Computed values

Crystal & Symmetry & System & Theory & Remark & Result & measured \\
\hline
rock salt Al0.75Sc0.25N with Si on 2.08% of the cation sites and C on 2.08% of the anion sites & - & stress-free, one quasi-random Al35Sc12SiCN47 cell & DFT (PBEsol) & not checked against measurements & lattice parameter a 4.172 Å & - \\
rocksalt-structured AlN with 12.5% of its cation sites taken by Li and 12.5% by V & - & fully relaxed, single Al$_{36}$Li$_6$V$_6$N$_{48}$ SQS & r²SCAN+rVV10 & not checked against measurements & lattice parameter a 4.060 Å & - \\
Sr/Ti co-substituted AlN in the layered hexagonal phase, kept flat, with cation-site fractions of 4.17% and 4.17%, respectively & - & fully relaxed, single Al$_{44}$Sr$_2$Ti$_2$N$_{48}$ SQS & r²SCAN+rVV10 & not checked against measurements & lattice parameter a 3.335 Å; c-axis lattice parameter 4.215 Å & - \\
IrTa & Pmma & - & DFT (PBEsol) & the lattice has imaginary phonons at 295 K in one or more functionals & lattice parameter a 13.7048 Å; unit-cell parameter b 2.8455 Å; c-axis lattice parameter 4.8109 Å & a = 13.661, b = 2.83, c = 4.803 Å (diffraction, on the paper's own axes) \\